Simulation summary

According to MACE-MPA-0+D3(BJ) (machine-learned potential), Mg$_{4}$O$_{8}$TiZr in C2/m (remark: without LO-TO splitting) has a highest Γ-point phonon frequency of 675 cm⁻¹.

At the EAM (force field) level, Cu$_{5}$Ni$_{3}$ in P2/m (remark: without LO-TO splitting) shows a highest Γ-point phonon frequency of 275 cm⁻¹.

At the PET-MAD-S 1.6+D3(BJ) (machine-learned potential) level, KNbO$_{3}$ in Pm$\bar{3}$m (under biaxial strain of +1% in the (001) plane) (remark: without LO-TO splitting) shows a highest Γ-point phonon frequency of 456 cm⁻¹. In experiments on unstrained KNbO3 (cubic, Pm-3m), the highest zone-centre phonon is 815 cm⁻¹ (1180 K, LO3 mode, IR reflectance).

According to MACE-MPA-0 (machine-learned potential), zinc-blende AsGa in F$\bar{4}$3m (uniaxial [111] strain of +2%, laterally clamped) (remark: without LO-TO splitting) has a highest Γ-point phonon frequency of 242 cm⁻¹. Experimentally, unstrained AsGa (F-43m) has a highest zone-centre phonon of 268.2 cm⁻¹ (far-infrared ellipsometry).

According to DFT-LDA, rock-salt BrCs in Fm$\bar{3}$m (remark: without LO-TO splitting) has a highest Γ-point phonon frequency of 84 cm⁻¹. When BrCs (Pm-3m) is measured, the highest zone-centre phonon is 76.39 cm⁻¹ (measured phonon dispersion).

At the GGA-PBE level, WC-type NNb (under biaxial strain of -1.2% in the (10$\bar{1}$0) plane) (remark: without LO-TO splitting) shows a highest Γ-point phonon frequency of 548 cm⁻¹.

According to PET-MAD-S 1.6 (machine-learned potential), NTi in Fm$\bar{3}$m (in the HfN lattice) (remark: without LO-TO splitting) has a highest Γ-point phonon frequency of 330 cm⁻¹.

According to PET-MAD-S 1.6 (machine-learned potential), Hg2SSe in P-4m2 (remark: without LO-TO splitting) has a highest Γ-point phonon frequency of 217 cm⁻¹.

At the GGA-PBEsol level, AsI$_{2}$NaSr$_{2}$ in P$\bar{6}$m2 (remark: without LO-TO splitting) shows a highest Γ-point phonon frequency of 185 cm⁻¹.

According to vdW-DF, 1T-Se$_{2}$Sn (under biaxial strain of -1% in the (0001) plane) (remark: without LO-TO splitting) has a highest Γ-point phonon frequency of 227 cm⁻¹.

At the DFT-LDA level, a sheet of TaTeSe (remark: without LO-TO splitting) shows a highest Γ-point phonon frequency of 245 cm⁻¹.

At the r2SCAN+D3(BJ) level, ZrSnS4 in P-3m1 (remark: without LO-TO splitting) shows a highest Γ-point phonon frequency of 360 cm⁻¹.